DFT results

When α-GeTe [R3m] is calculated with rVV10, the Voigt–Reuss–Hill shear modulus is 21.29 GPa, the Young's modulus (Voigt–Reuss–Hill average) is 52.66 GPa, the single-crystal elastic constant C11 is 82.05 GPa, the single-crystal elastic constant C12 is 19.42 GPa and the single-crystal elastic constant C13 is 20.27 GPa. Experiment gives GeTe (R3m) a shear modulus of 23.4 GPa (ultrasonic pulse-echo time of flight) and a Young's modulus of 50.9 GPa (resonant ultrasound spectroscopy at room temperature).
We ran r2SCAN on rhombohedral Fe3AsO7 [R3m] and found that its calculated E_CBM − E_VBM over the mesh k-points only (may exceed the true E_g, taken as 0 if below 0.1 eV) is 1.85 eV.
When cubic AgBr [F-43m] ((001) biaxial strain, ε = +1%) is calculated with PBE, the m_e* is 0.21 m_e. Experimentally, unstrained AgBr (Fm-3m) has an electron mass of 0.2818 m_e (cyclotron resonance).
We ran WC on wurtzite InP [P63mc] (remark: doubtful: it includes the strain energy of another functional's geometry) and found that its E − E(R-3m) is -95.53 meV/atom.
When tetragonal ZnPbTe2 [I4/mcm] (at p = 4 GPa) is calculated with PBE, the atomic volume is 27 Å³/atom.
We ran GFN1-xTB (tight binding) on FeSi-type CoSi (remark: without LO-TO splitting) and found that its ω_max(Γ) is 410 cm^-1. Measurements on it find a highest zone-centre phonon of 420 cm⁻¹ (single crystal, infrared reflectivity).
We ran PBE on tetragonal MoO2Se [P4/mmm] and found that its cell length a is 3.783 angstrom, its c lattice constant is 5.114 angstrom, its density is 4.695 g/cm³, its average nearest-neighbor distance ⟨d_NN⟩ is 2.058 angstrom, its shortest Se–neighbor distance in the first coordination shell is 2.557 angstrom and its distance from Se to its farthest first-shell neighbor is 2.557 angstrom.
When monoclinic PtHfS4 [P2/m] (-0.8% [001] uniaxial strain) is calculated with MACE-MPA-0+D3(BJ) (machine-learned potential), the strain energy E_s is 0.333 meV/atom and the uniaxial stress σ (positive in tension) is -0.685 GPa.
When a two-dimensional structure of CrSBr (in-plane uniaxial ε = -1.2%, ⊥ shortest lattice translation) is calculated with MS2, the highest spin moment of any atom is 2.749 μB.
We ran PBEsol on orthorhombic ordered Ge0.25Si0.75O2 [Cmmm] ((001) biaxial strain, ε = +1.6%) and found that its m_e* is 0.41 m_e.
We ran rigid-ion Morse (force field) on SnSiO4 [Cmmm] (+1.5% biaxial strain in the (010) plane) and found that its strain energy E_s is 9.367 meV/atom and its ⟨σ_∥⟩ (tension positive) is 9.616 GPa.
We ran LDA on orthorhombic InCd2N [Cmcm] (remark: doubtful: it relaxed to a cell whose proportions differ from the given one's by over 8%) and found that its atomic volume is 18 Å³/atom.
We ran MACE-MPA-0 (machine-learned potential) on rutile HfO2 [P42/mnm] and found that its Voigt–Reuss–Hill shear modulus is 103.4 GPa, its Young's modulus (Voigt–Reuss–Hill average) is 266.6 GPa, its single-crystal elastic constant C11 is 265.3 GPa, its single-crystal elastic constant C12 is 176.9 GPa, its single-crystal elastic constant C13 is 148.2 GPa and its single-crystal elastic constant C33 is 455.3 GPa. In the lab, HfO2 (P21/c) shows a shear modulus of 109.2 GPa (powder, sonic resonance at room temperature). In the lab, HfO2 (monoclinic, P21/c) shows a Young's modulus of 240 GPa (298 K).
When orthorhombic Hf2PbBaO6 [Pmm2] is calculated with MACE-MPA-0+D3(BJ) (machine-learned potential), the Voigt–Reuss–Hill shear modulus is 84.08 GPa, the Young's modulus (Voigt–Reuss–Hill average) is 214.8 GPa, the ν_VRH is 0.277, the longitudinal acoustic velocity (polycrystalline average) is 5.470 km s⁻¹, the transverse elastic wave velocity in the polycrystal is 3.036 km s⁻¹ and the θ_D from the mean sound velocity is 412.7 K.
We ran PBEsol on cubic NiMn3N [Pm-3m] (-1.5% [001] uniaxial strain) and found that its density is 7.658 g/cm³, its average nearest-neighbor distance ⟨d_NN⟩ is 2.008 angstrom, its shortest Mn–neighbor distance in the first coordination shell is 1.837 angstrom and its distance from Mn to its farthest first-shell neighbor is 1.872 angstrom.
We ran PBE on cubic Ni3Si [Pm-3m] and found that its atomic volume is 11 Å³/atom.